Calculated properties

HSEsol run on monoclinic WPtSe2Te2 in P2/m, no. 10 finished: calculated band gap = 0.0 eV
HSE06@PBE run on tetragonal ZnSn3O4 in P4mm, no. 99, at 3 gigapascals finished: calculated band gap = 0.9 eV
GGA-PBE run on trigonal PbSi2C3 in P3m1, no. 156 finished: calculated band gap = 0.4 eV
WC run on hexagonal AlSn in P63/mmc, no. 194, at the lattice parameters of GaSn finished: calculated band gap = 0.0 eV
r²SCAN run on orthorhombic Hf3ZrO8 in Pmm2, no. 25, at 6 gigapascals finished: calculated band gap = 5.0 eV
GGA-PBEsol run on CdCoF4 in Cmmm, spins alternating (110) planes (remark: doubtful: the gap is so narrow that the bands may be crossed or inverted) finished: calculated band gap = 0.1 eV
HSE06@PBE run on monoclinic Ge4SSe3 in Pm, no. 6, -0.5% uniaxial deformation along [001] finished: calculated band gap = 1.3 eV [measured: GeS0.25Se0.75 (alloy, Pnma): band gap = 1.27 eV (nanostructure, diffuse reflectance)]
LDA+U run on orthorhombic Pb3HfTi2O9 in Pmm2, no. 25 finished: calculated band gap = 2.4 eV
revPBE run on tetragonal TiTaRu2 in P4/mmm, no. 123 finished: calculated band gap = 0.0 eV
WC run on hexagonal Ba3SrNb2O9 in P63/mmc, no. 194, at 2 gigapascals finished: calculated band gap = 3.3 eV
optB86b-vdW run on Fe in Fm-3m (remark: doubtful) finished: calculated band gap = 0.0 eV [measured: Fe (Im-3m): band gap = 0 eV (a metal, no gap)]
r²SCAN run on cubic NaSbF6 in Fm-3m, no. 225, +0.8% uniaxial deformation along [110] finished: calculated band gap = 5.8 eV
PBE+D3(BJ) run on Ba3Si2 in P43212 finished: calculated band gap = 0.4 eV
LAK run on Cu3Au-type Ni3Mn finished: calculated band gap = 0.0 eV [measured: band gap = 0 eV (ordered fcc, metallic, no gap)]
GGA-PBEsol run on orthorhombic CaCdAsI in Pmm2, no. 25, +2% uniaxial deformation along [001] finished: calculated band gap = 1.0 eV
HSE06 run on trigonal SrCd2As2 in P-3m1, no. 164 finished: calculated band gap = 0.9 eV